GGA-PBEsol gives AlCaPt2 [P63/mmc, hexagonal] a formation energy of -0.90 eV per atom.
r²SCAN predicts that PaPt3 [P63/mmc, hexagonal] has a formation energy of -1.09 eV per atom.
r²SCAN gives LaN4PaTi2 [Pmmn, orthorhombic] a formation energy of -1.70 eV per atom.
r²SCAN gives Ni5Ga2C [Cmm2] a formation energy of -0.16 eV per atom.
r²SCAN gives Ge3NdNi [I4mm, tetragonal] a formation energy of -0.57 eV per atom.
r²SCAN gives lanthanum borogermanate [P31, trigonal] a formation energy of -2.78 eV per atom.
r²SCAN+rVV10 gives AlAsSe [Pm, monoclinic] a formation energy of -0.61 eV per atom.
r²SCAN predicts that MnP2Zn2 [P-3m1, trigonal] has a formation energy of -0.31 eV per atom.
r²SCAN gives NaCl-type YH [Fm-3m] a formation energy of -0.37 eV per atom.
HSE gives Zn2TiO4 [Pnma] a formation energy of -2.21 eV per atom. In the lab, Zn2TiO4 (Fd-3m) shows a formation enthalpy of -1650 kJ/mol (298 K).
r²SCAN gives K2HfO3 [Cmcm] a formation energy of -2.73 eV per atom.
GGA-PBEsol predicts that V11Se16 [P-1] has a formation energy of -0.78 eV per atom.
r²SCAN predicts that InRhSc2 [Fm-3m, cubic] has a formation energy of -0.68 eV per atom.
r²SCAN gives magnesium niobate [P-3, trigonal] a formation energy of -2.90 eV per atom. Measurements on MgNb2O6 (Pbcn) find a formation enthalpy of -2576 kJ/mol (powder, DSC heat of reaction of MgO with Nb2O5).
r²SCAN gives bismuth iron garnet (Bi3Fe5O12) a formation energy of -1.53 eV per atom.
r²SCAN gives BaBi2Tc4Ti6 [P4/mmm, tetragonal] a formation energy of -0.59 eV per atom.
r²SCAN predicts that Cu7Ta2Nb3VO18 [C2/m] has a formation energy of -2.06 eV per atom.
r²SCAN gives Au2CuZr6 [Fmmm, orthorhombic] a formation energy of -0.34 eV per atom.
r²SCAN+rVV10 gives Li4Ca3Si2N6 [C2/c] a formation energy of -1.19 eV per atom.
r²SCAN gives CsS2Se3Ta2TeW [Pmm2, orthorhombic] a formation energy of -0.98 eV per atom.
r²SCAN predicts that CsSbSe2 [C2/m, monoclinic] (NM calculation) has a formation energy of -0.80 eV per atom.
r²SCAN predicts that NiS8V4 [C2/m, monoclinic] has a formation energy of -1.03 eV per atom.
r²SCAN+rVV10 predicts that K2TeO3 [P-3] has a formation energy of -1.67 eV per atom.
r²SCAN+rVV10 gives AlAs4GaIn2 [I-4, tetragonal] a formation energy of -0.44 eV per atom.